Calculated properties

optB88-vdW predicts that the (100) surface of CoCuNi (Imm2, #44) (3.7 Å thick film) has a density of states within about 0.2 eV of the Fermi energy of 1.333 states/eV per atom, a spin polarisation of the electronic states near the Fermi level of -76.32 % and a maximum atom-resolved spin moment of 1.858 Bohr magnetons.
HSE06+D4 gives the (11-20) surface of CuIInP (R3m, #160) (6.2 Å thick film) an E_vac − E_CBM of 4.04 eV.
PBEsol predicts that the (100) surface of HfN6Ti5 (C2/m, #12) (13.6 Å thick film) has a specific surface energy of 2.95 J m-2.
HSE06@PBE predicts that Hf3S4Se4Zr (P3m1, #156) has a theoretical smallest valence-to-conduction band gap at the same k-point of 1.449 eV.
PBEsol predicts that AlGaPSb (R3m, #160) has a hole eff. mass (directional harmonic avg.) of 0.145 m_0, a VRH shear modulus G of 37.59 GPa, an isotropic Young's modulus in the Voigt–Reuss–Hill (VRH) scheme of 94.88 GPa, a C11 of 124.1 GPa and a C12 of 41.07 GPa.
HSEsol gives the (001) surface of GeSi (Pnma, #62) (3.4 Å layer with hydrogen surface passivation) a theoretical energy gap of 2.12 eV. In experiments on Si0.5Ge0.5 (alloy, amorphous), the optical gap is 1.45 eV (film, hydrogenated a-Si,Ge:H, about 50 at.% Ge, glow discharge, Tauc plot).
MACE-MPA-0 (machine-learned potential) predicts that Hf substituting for Zr in ZrMoS3Te (P3m1) (1 in 4) (remark: doubtful: it includes the strain energy of another functional's geometry) has a substitution energy of 0.13 eV.
GFN1-xTB (tight binding) predicts that Bi on the Pt site (site 1 of 5) in Pt5S2Se8 (P1, #1) (on 1 of 10 sublattice sites) has a density of states within about 0.4 eV of the Fermi energy of 0.335 states/eV per atom.
r2SCAN+D3(BJ) predicts that As on the Se site (site 3 of 3) in SSe3Ta2 (P3m1, #156) (on 1 of 12 sublattice sites) (remark: doubtful) has a c lattice constant of 12.49 Å.
revPBE+D3 predicts that a sheet of beta-InSe (P63/mmc) (1 layer) has an IP of 5.92 eV.
PET-OMAD-S (machine-learned potential) gives the (100) surface of BeGeP4SnZn (I-4, #82) (8.1 Å thick film) a specific surface energy of 0.99 J m-2.
PET-OMat-S (machine-learned potential) gives a neutral Ge vacancy (next to 1 Ge and 3 Si) in Ge3Si5 (Amm2) (32-atom cell, Ge-rich) a ΔEf of 3.21 eV.
HSE06+D3(BJ) gives a (11-20)-cut slab of CGe3 (thickness of about 7 Å, with substitution of the outermost Ge by Sn) (remark: doubtful: the step to a band edge, which was taken from another method's bands, may not hold here) a theoretical smallest valence-to-conduction band gap at the same k-point of 0.555 eV.
rev-vdW-DF2 predicts that a nanosheet of MoReS4 (C2/m, #12) (2-layer slab) has a density of states within about 0.2 eV of the Fermi energy of 0.485 states/eV per atom.
r²SCAN predicts that a neutral Se-on-Pd antisite in PdSe2 (Pbca) (24-atom cell) has a density of states within about 0.4 eV of the Fermi energy of 0.523 states/eV per atom.
PBE predicts that F on the N site in NRe2 (P6_3/mmc, #194) (on 1 of 8 sublattice sites) has a density of states within about 0.4 eV of the Fermi energy of 0.381 states/eV per atom.
PET-OMat-S (machine-learned potential) predicts that the (010) surface of CoNiSi2 (Pmn2_1, #31) (5.2 Å thick film) has a specific surface energy of 2.32 J m-2.
r²SCAN predicts that AsLi4P3Zn4 (P-43m, #215) has a V/N of 15.9 Å³ per atom.
PBE gives a (010)-cut slab of ReTi (thickness ≈ 9 Å, indexed as {110} in the underlying cubic cell) a density of states within about 0.2 eV of the Fermi energy of 1.190 states/eV per atom.
PET-OMat-S (machine-learned potential) predicts that the (10-10) surface of wurtzite InN (P63mc) (6.1 Å film) has a specific surface energy of 1.11 J m-2.
PBE gives Co2GeSi (P2_1, #4) a V/N of 11.7 Å³ per atom.
revTPSS predicts that the (110) surface of GeO4Si (C222_1, #20) (5.0 Å thick film) (remark: doubtful: it includes the strain energy of another functional's geometry) has a specific surface energy of 0.54 J m-2.
MACE-MPA-0 (machine-learned potential) gives a neutral Al-on-N antisite in Sc3AlN (Pm-3m) (40-atom cell, from the pure elements) a ΔEf of 9.33 eV.
HSE06 predicts that Br on the S site (next to 3 In) in GaInS2 (P-6m2, #187) (doped with 6.25% bromine) has a theoretical energy separation between the highest filled and lowest empty states of 0.000 eV.
PBE predicts that the (111) surface of Ca2H6Os (Fm-3m, #225) (8.3 Å thick film) has an E_vac − E_CBM of 1.22 eV.
PBEsol gives Li2NaSb (P6_3mc, #186) a V/N of 22.6 Å³ per atom.
LDA gives the (111) surface of diamond cubic Si (6.3 Å layer with hydrogen surface passivation) an IP of 5.02 eV.
PET-OMat-S (machine-learned potential) predicts that a neutral Sb-on-As antisite defect in AsIn3Sb2 (P3m1, #156) (relative to the pure elements, supercell of 24 atoms) has a ΔEf of 0.16 eV.
PBE gives Sn2Ge2Te3Se (Cm) (remark: doubtful: the cell and its end members may not have kept one structure) an enthalpy of mixing ΔH_mix from the Cm end members SnGeTe2 and SnGeSe2 of 3.876 meV atom⁻¹.
PBEsol predicts that Fe3Sn (Fm-3m, #225) has a C12 of 163.9 GPa, a C44 of 114.7 GPa and a maximum atom-resolved spin moment of 2.555 Bohr magnetons. Experiment gives Fe3Sn (P63/mmc) an ordered moment of 2.27 μB (single crystal, for Fe, 2 K, SQUID saturation magnetisation per Fe).
revTPSS predicts that a neutral N vacancy (site 7 of 16) in Si9Ge3N16 (P1) (28-atom cell, from the pure elements) (remark: doubtful: it includes the strain energy of another functional's geometry) has a ΔEf of 4.24 eV.
PBEsol gives the (10-10) surface of α-NiS (P6_3/mmc, #194) (11.8 Å thick film) a work function of 5.38 eV.